| compound | space group | case | theory | result | experiment |
|---|---|---|---|---|---|
| MgCd<sub>3</sub>Se<sub>3</sub>Te | Pmm2, No. 25 | - | DFT-PBEsol | reflectance at 589 nm 36.19 %; refractive index at 589 nm 3.973; extinction coefficient k at 589 nm 0.419; refractive index at 193 nm 1.331; extinction coefficient k at 193 nm 1.757 | - |
| ScHf2As | Cmcm | - | MACE-MPA-0 (machine-learned potential) | bulk elastic modulus 98 GPa | - |
| CdIn<sub>2</sub>SnAs<sub>3</sub>P | P1, No. 1 | - | DFT-PBEsol | E − E(Cm order, 67% unlike pairs) 7.768 meV/atom | - |
| VPt4Si5 | P3m1 | - | DFT-r2SCAN | average volume per atom 16.1 Å^3/atom | - |
| AgInSn<sub>5</sub> | P4/mmm, No. 123 | - | DFT-HSE06 | average volume per atom 27.4 Å^3/atom | - |
| PdAg<sub>2</sub>Zn<sub>2</sub> | R-3m, No. 166 | - | r2SCAN+SOC | D(E) averaged from about 0.2 eV below to about 0.2 eV above E<sub>F</sub> 0.228 states/eV per atom | - |
| La<sub>6</sub>C<sub>2</sub>BiSb | Fm-3m, No. 225 | - | mBEEF | average volume per atom 27.7 Å^3/atom | - |
| Cs<sub>2</sub>LiNF<sub>6</sub> | Fm-3m, No. 225 | at 9 GPa | r2SCANh | average volume per atom 13.0 Å^3/atom | - |
| NbPt | Pm-3m, No. 221 | - | DFT-HSE06 | D(E) averaged from about 0.2 eV below to about 0.2 eV above E<sub>F</sub> 1.023 states/eV per atom; mean carrier speed at the Fermi energy 5.780 10⁵ m/s | - |
| Sn<sub>4</sub>C<sub>3</sub>O | R-3m, No. 166 | - | TM | D(E) averaged from about 0.2 eV below to about 0.2 eV above E<sub>F</sub> 0.230 states/eV per atom | - |
| C22F14 | C2/m | at 2 GPa | PET-OMAD-S+D3(BJ) (machine-learned potential) | average volume per atom 11.1 Å^3/atom | C22F14 (C2/m) at ambient pressure: volume 12.50 Å³/atom (diffraction) |
| LaFeCN | P4/nmm | at 20 GPa | OFR2 | average volume per atom 11.1 Å^3/atom | - |